Na2SrSeS in P-3m1, 2/2 superlattice by DFT-PBEsol -> mean electron effective mass 0.24 electron masses
K2InGaS4 in C2, 1/1 superlattice by DFT (r2SCAN) -> density 2.460 g/cm³, mean distance to the nearest neighbour 2.527 Å, lattice constant a 12.15 Å, lattice constant b 7.229 Å, lattice constant c 6.312 Å, β of the conventional cell 107.8 °
MnFeCo2Ge2 in Pmc2_1, 1/1 superlattice by DFT (r2SCAN) -> net magnetic moment 1.21 μB per atom
AuCO3 in R-3c by DFT (r2SCAN) -> density of states within about 0.4 eV of the Fermi level 0.507 states/eV per atom
TiIrRhZn in F-43m by PET-OMat-S (machine-learned potential) -> formation energy -0.74 eV per atom
LaAg2AlPb in I4mm, 3/3 superlattice by PET-OMat-S (machine-learned potential) -> volume 24.3 Å³ per atom
ZrSeS in R-3m, 2 + 2 superlattice by HSE12s -> calculated band gap 1.23 eV [measured: ZrSeS (alloy, P-3m1): band gap 1.32 eV (optical absorption)]
HfTiWAl2Ga in P2/m, 2/2 superlattice by rMS-RPBEl -> volume 16.7 Å³ per atom
A15 V3Sn by PET-MAD-S 1.6 (machine-learned potential) -> volume 15.0 Å³ per atom [measured: volume 15.39 Å³/atom (diffraction)]
RbKH2S2O6 in P-1, 2/2 superlattice by HSE06+BSE -> binding energy of the lowest direct exciton 2.235 eV, energy of the lowest bright exciton 4.426 eV, refractive index at 589 nm with excitons 1.679
ordered Hf0.5Zr0.5O2 in Pm, 1/1 superlattice by PBEsol+SOC (remark: doubtful) -> mean electron effective mass 1.17 electron masses
W2Rh4CuNi in P4/nmm, 2/2 superlattice by DFT-PBEsol -> volume 13.4 Å³ per atom
Mn6CoNi in P-6m2, 1/1 superlattice by MACE-MPA-0 (machine-learned potential) -> formation energy -0.02 eV per atom
V4Mo2MnFe in Pmm2 by hybrid DFT (HSE06) -> calculated band gap 0.00 eV
B19 TiAu in Pmma by AM05 -> density of states within about 0.4 eV of the Fermi level 1.124 states/eV per atom, spin polarisation near the Fermi level 4.65 %, largest spin moment on one atom 0.313 μB [measured: ordered moment 0.15 μB (for Ti, at 2 K, by neutron diffraction, on a polycrystal)]
MgSnSe2 in P4/mmm, 1/1 superlattice by hybrid DFT (HSE06) -> calculated band gap 0.00 eV
WNi3 in P4/mmm by DFT (r2SCAN) (remark: doubtful: the cells may be in different spin or electronic states, so their differences needn't come from the stated change) -> formation energy 0.11 eV per atom
ordered Mg0.75Zn0.25Se in P-43m by HSE03 -> calculated band gap 3.00 eV
Ta2MoWN2 in P4mm, 1/1 superlattice by PET-OMat-S (machine-learned potential) -> shear modulus (Hill average) 158.8 GPa, Young's modulus (Hill average) 406.7 GPa, highest zone-centre vibration of the computed cell 604.6 cm⁻¹, Poisson's ratio (Hill average) 0.281, longitudinal speed of sound in a polycrystal 5.949 km/s, transverse speed of sound in a polycrystal 3.285 km/s
Al2SeSBrCl in Pm, 2/2 superlattice by PET-OMAD-S+D3(BJ) (machine-learned potential) -> formation energy -1.17 eV per atom
Ti2PSe2, free-standing 2D crystal, 2L, parallel, top-layer Se over bottom-layer P by HSE06+D3(BJ) -> density of states within about 0.2 eV of the Fermi level 0.324 states/eV per atom
Ta3Fe2 in I4/mmm by PET-OMat-S (machine-learned potential) -> shear modulus (Hill average) 55.15 GPa, Young's modulus (Hill average) 151.2 GPa, elastic constant C11 252.1 GPa, elastic constant C12 172.0 GPa, elastic constant C13 162.0 GPa, elastic constant C33 259.3 GPa
Y6PdPtZn4 in Pmmm, 1 + 1 superlattice by v2-sregTM -> density of states within about 0.4 eV of the Fermi level 0.682 states/eV per atom
LaCuHg2 in Cmcm by r2SCAN+SOC (remark: doubtful: it includes the strain energy of another functional's geometry) -> formation energy -0.38 eV per atom
Gd2Ir3Rh3C2 in R-3m, 2/2 superlattice by PET-OMat-S (machine-learned potential) -> volume 14.8 Å³ per atom
MnCoFe2Al8 in P4/mmm, 1/1 superlattice by DFT-PBEsol -> transverse speed of sound in a polycrystal 4.504 km/s, elastic Debye temperature 638.3 K
D03 Fe3Ga in Fm-3m by WC -> density of states within about 0.4 eV of the Fermi level 1.004 states/eV per atom, spin polarisation near the Fermi level -25.51 %, largest spin moment on one atom 2.357 μB [measured: ordered moment 1.7 μB (for Fe)]
InGaBiAs in P-4m2, 2/2 superlattice by DFT-PBEsol -> elastic constant C33 69.43 GPa, elastic constant C44 23.89 GPa, Poisson's ratio (Hill average) 0.315, longitudinal speed of sound in a polycrystal 3.378 km/s, transverse speed of sound in a polycrystal 1.755 km/s, elastic Debye temperature 188.5 K
Nb2NiPtGe2 in Pmc21, 1 + 1 superlattice by DFT (r2SCAN) -> formation energy -0.57 eV per atom
Hf2Nb2C2SeS in P-6m2, 1/1 superlattice by DFT-PBEsol -> calculated band gap 0.00 eV
YCoFeSiGe in P-4m2, 1/1 superlattice by DFT-PBEsol -> density of states within about 0.4 eV of the Fermi level 0.674 states/eV per atom
Cs2RuI6 in Fm-3m by r2SCAN-L -> density of states within about 0.4 eV of the Fermi level 0.673 states/eV per atom, spin polarisation near the Fermi level -64.95 %, largest spin moment on one atom 1.353 μB